Calculated properties

crystal; space group; measured; functional; theoretical band gap [eV]
CsCl-type RuZr; -; -; optB88-vdW; 0.0
γ-CuI; F-43m; band gap = 2.94 eV (300 K, direct); GFN1-xTB (tight binding); 2.7
rhombohedral GaInN2; R-3m; In0.5Ga0.5N (alloy, wurtzite, P63mc): band gap = 1.75 eV (film, 295 K, optical absorption); DFT (PBEsol); 0.5
tetragonal GePdSi; I-4m2; -; DFT (PBE); 0.0